AuSbTe(1 1 0) slab (C2/c, No. 15), 8.4 Å film
functional: HSE12
theoretical VBM–CBM gap: 1.13 eV

LaAl3Ge2 (P63/mmc), neutral H interstitial, 48-atom cell, from the pure elements
functional: PET-OMat-S (machine-learned potential)
formation enthalpy: -0.05 eV

K3Ta2PbO9 (P-3m1), neutral O vacancy (next to 2 Ta), 30-atom cell, from the pure elements
functional: PBEsol
formation enthalpy: 0.46 eV

In4P3Sb (R3m)
functional: HISS
theoretical largest energy gap near the Fermi level: 0.220 eV
theoretical HOMO-LUMO energy gap ΔE_HL: 0.220 eV

CoMo2Ni (I4/mmm, No. 139), neutral cobalt on the molybdenum site (Co_Mo), 32-atom cell
functional: r²SCAN
mean outward relaxation of the nearest neighbours around the defect: -0.035 Å
largest displacement of a host atom: 0.039 Å

Ge4Si3Sn3 (Imm2, No. 44), gallium at the tin position (Ga_Sn) (site 2 of 3), 1 in 9
functional: PBEsol
density of states within about 0.4 eV of the Fermi energy: 0.132 states/eV per atom

As4GaIn4N (I-4, No. 82)
functional: PET-OMat-S (machine-learned potential)
bulk modulus: 59 GPa

AsBa2H (P4/nmm, No. 129)
functional: r²SCAN
V/N: 28.8 Å³/atom

BaSn3O4 (P-62c)
functional: HSE06
theoretical largest energy gap near the Fermi level: 2.578 eV
theoretical HOMO-LUMO energy gap ΔE_HL: 2.578 eV

Hf3O8Zr (I-42m, No. 121)
functional: r²SCAN
V/N: 11.1 Å³/atom

Sr3SiO (Pnma), (001) surface, 7.0 Å film
functional: HSE06
theoretical VBM–CBM gap: 0.50 eV
measured: Sr3SiO (Pnma): optical gap = 0.84 eV (from a Tauc plot for a direct gap, at room temperature, by diffuse reflectance, on a pressed powder)

PPtS (P213, No. 198)
functional: r²SCAN+SOC
density of states within about 0.4 eV of the Fermi energy: 0.467 states/eV per atom